{"formula": "ScTiSi", "sg": "P4/nmm, no. 129", "case": "(001)-oriented surface, 7.2 Å thick layer", "xc": "HSE06", "computed band gap [eV]": 0.00}
{"formula": "Ta5Te2", "sg": "I4/mmm", "case": "sheet, 2 layers", "xc": "HSE06+D3(BJ)", "computed band gap [eV]": 0.00}
{"formula": "ordered PbSe₀.₆₂₅S₀.₁₂₅Te₀.₂₅", "sg": "F222, no. 22", "xc": "HSE06", "remark": "doubtful: the cell's symmetry or starting geometry may have kept it from a lower structure", "computed band gap [eV]": 0.67}
{"formula": "SrZnO₂", "sg": "Pnma, no. 62", "case": "(100)-oriented surface, 5.8 Å thick layer", "xc": "HSE03", "remark": "doubtful: the cells may differ in a second way, such as a distortion that only some of them made, so their differences needn't come from the stated change", "computed band gap [eV]": 2.75, "measured": "SrZnO2 (Pnma): band gap 3.95 eV (nanostructure, optical absorption edge)"}
{"formula": "ZnCuAl₄O₈", "sg": "F4̄3m, no. 216", "xc": "r2SCAN+SOC", "computed band gap [eV]": 0.00}
{"formula": "Zr4WZn3", "sg": "P4/mmm", "xc": "HSE06", "computed band gap [eV]": 0.00}
{"formula": "Sc₄RhAu₂Ag", "sg": "R3̄m, no. 166", "xc": "N12", "computed band gap [eV]": 0.00}
{"formula": "ZrTiCu", "case": "thin film exposing the (110) face, around 9 angstroms thick, outermost copper swapped out for lithium", "xc": "HSE06", "computed band gap [eV]": 0.00}